Computed values

Ta3TiC3 [R3m, no. 160] was studied in PET-MAD-S 1.6 (machine-learned potential), where its formation enthalpy equals -0.80 eV atom⁻¹.

Within PET-OMat-S (machine-learned potential), Mn_Ti in beta-TiCl3 (substituted fraction x = 1/6) (remark: doubtful: it includes the strain energy of another functional's geometry) is found to have a substitution energy of 2.06 eV.

A 2D sheet of graphite (C) [P63/mmc, no. 194] (4 layers thick) was studied in optB88-vdW, where its cleaving energy equals 0.48 J/m^2.

Within r²SCANh, Sn_Sb in In3P2Sb [P3m1, no. 156] (substituted fraction x = 1/4) (remark: doubtful) is found to have a total spin moment per cell of 0.000 μ_B and a highest spin magnetic moment among all atomic sites of 0.002 μ_B.

Within SevenNet-0 (machine-learned potential), a neutral Ge vacancy (next to 1 Ge and 3 Sn) in SnGe3 [P63mc] (32-atom cell, Sn-rich) is found to have a ΔE_f of 0.69 eV.

Within BLYP, the (110) surface of Fe3MnPtNi [P4mm] (3.6 Å film) is found to have a near-Fermi-level density of states (DOS, window half-width ≈ 0.2 eV) of 1.134 states/eV per atom, a spin polarization near the Fermi level of -64.67 % and a highest spin magnetic moment among all atomic sites of 3.724 μ_B.

Within TPSS, WMoReO9 [P3m1, no. 156] (remark: doubtful: it includes the strain energy of another functional's geometry) is found to have a formation enthalpy of -1.81 eV atom⁻¹.

Neutral Sn_Si in ordered Si0.5Ge0.25Sn0.25 [P-4m2, no. 115] (+2.4% biaxial (001) strain, 32-atom supercell, elemental reference states) was studied in r²SCAN+rVV10 (remark: doubtful: it includes the strain energy of another functional's geometry), where its ΔE_f equals 0.09 eV.

CoNiSi4 [R-3m, no. 166] was studied in LDA, where its near-Fermi-level density of states (DOS, window half-width ≈ 0.4 eV) equals 0.210 states/eV per atom.

As measured, the (110) surface of ZnSe (F-43m) has an electron affinity of 4.12 eV ((110) face, photoemission ionisation energy minus band gap). The (110) surface of ZnSe (8.0 Å thick) was studied in revPBE+D3(BJ), where its E_vac − E_CBM equals 3.52 eV.

A 2D sheet of Sn2HfSSe5 [Cm, no. 8] (2 layers thick) was studied in r²SCAN+D3(BJ), where its cleaving energy equals 0.30 J/m^2.

Neutral La_In in In3La [Pm-3m, no. 221] (32 atoms/cell) was studied in r2SCAN, where its near-Fermi-level density of states (DOS, window half-width ≈ 0.4 eV) equals 0.457 states/eV per atom.

When TiBaO3 (P4mm) is measured, the longitudinal speed of sound is 5.5 km/s (sample density 5.6 g/cm3) and the transverse speed of sound is 3160 m/s, or 3.16 km/s (298 K, poled ceramic, constant D). Within LDA, cubic perovskite TiBaO3 is found to have a polycrystalline longitudinal sound velocity of 7.577 km/s, a shear sound speed (polycrystalline) of 4.454 km/s and a Debye temperature (elastic) of 636.9 K.

Within PBEsol, GaAl2GdO6 [Cm, no. 8] is found to have an electron effective mass of 0.37 m₀.

Experimentally, RuLa2LiO6 (P21/c) has a = 5.553, b = 5.601 Å (295 K, powder X-ray diffraction, on the paper's own axes). double perovskite RuLa2LiO6 was studied in PBE (remark: not the ground state), where its a equals 5.561 angstrom, its b equals 5.779 angstrom, its unit-cell parameter c equals 9.621 angstrom, its volumetric mass density equals 6.330 g/cc, its average nearest-neighbor distance ⟨d_NN⟩ equals 2.071 angstrom and its angle between the a and c axes of the conventional cell equals 125.2 °.

The (100) surface of ordered HgSe0.8Te0.2 [I-4m2, no. 119] (8.8 Å thick) was studied in PBEsol, where its E_vac − E_VBM equals 5.14 eV.

Within PBE, a neutral Nb vacancy in NbTi3Si4 [Pmmm] (32-atom cell) is found to have an average nearest-neighbor outward relaxation at the defect site of -0.069 angstrom and a maximum host-atom displacement of 0.125 angstrom.

Within PBE0@PBE, a 2D sheet of Ga5AlSe6 (remark: doubtful) is found to have an E_vac − E_VBM of 6.61 eV.

B substituting for Si (site 2 of 2) in α-Si3N4 [P31c] (1 in 12) was studied in SCAN (remark: doubtful: the moment doesn't fit the electron count, so bands are partly filled on this k-mesh), where its total spin moment per cell equals 0.500 μ_B and its highest spin magnetic moment among all atomic sites equals 0.083 μ_B.

Within PET-OMat-S (machine-learned potential), neutral Sn_i in Sn2Co [I4/mcm, no. 140] (Sn-rich case, periodic cell with 24 atoms) is found to have a ΔE_f of 4.72 eV.

Within PBEsol, ordered AlP0.5As0.5 [R3m, no. 160] (-1.2% biaxial strain in the (0001) plane ({111} of the parent cubic lattice)) is found to have a calculated maximum gap around the Fermi energy of 1.133 eV and a calculated energy gap between occupied and unoccupied states of 1.133 eV.

ordered In0.5Al0.5As [R3m, no. 160] was studied in HSE06, where its calculated maximum gap around the Fermi energy equals 1.337 eV and its calculated energy gap between occupied and unoccupied states equals 1.337 eV.

The (010) surface of monoclinic NbTe2 (7.3 Å thick) was studied in PBEsol, where its work function Φ equals 4.91 eV.

The (010) surface of TiWAl6 [C2/m] (7.6 Å film) was studied in PBE, where its surface energy γ equals 1.82 J/m^2.